{"compound": "Nb2Sn3S10", "space_group": "#12", "method": "r²SCAN+D3(BJ)", "formation energy [eV/atom]": -0.81}
{"compound": "NaLiTa2O6", "space_group": "#146", "system": "R3 configuration, 23% heteroatomic pairs", "method": "SevenNet-l3i5+D3(BJ) (machine-learned potential)", "formation energy [eV/atom]": -2.52}
{"compound": "MgCdZn4P4", "space_group": "#12", "method": "r²SCAN", "formation energy [eV/atom]": -0.33}
{"compound": "ZrGaMg2", "space_group": "#139", "method": "PBEsol", "formation energy [eV/atom]": -0.11}
{"compound": "Pr2O2S", "space_group": "#164", "method": "MACE-MPA-0 (machine-learned potential)", "formation energy [eV/atom]": -3.15, "measured": "formation enthalpy -1743 kJ/mol (powder, average of compiled experimental values)"}
{"compound": "BaCa2InO4F", "space_group": "I4/mcm", "method": "PBEsol", "formation energy [eV/atom]": -2.71}
{"compound": "TiZrNbN2", "space_group": "#160", "method": "RPA@r²SCAN", "formation energy [eV/atom]": -1.37}
{"compound": "C8H9ClN2O3", "space_group": "#2", "method": "rVV10", "formation energy [eV/atom]": -0.41}
{"compound": "Ag2CuGa2", "space_group": "#107", "method": "vdW-DF3-opt1", "formation energy [eV/atom]": 0.00}
{"compound": "KGdSSe", "space_group": "#160", "method": "PBEsol", "formation energy [eV/atom]": -1.84}
{"compound": "Cu3BiSe4", "space_group": "#12", "method": "HSE06", "remark": "doubtful: it includes the strain energy of another functional's geometry", "formation energy [eV/atom]": -0.16}
{"compound": "Rh6AgAuZn4", "space_group": "#139", "method": "PET-OMat-S (machine-learned potential)", "formation energy [eV/atom]": -0.14}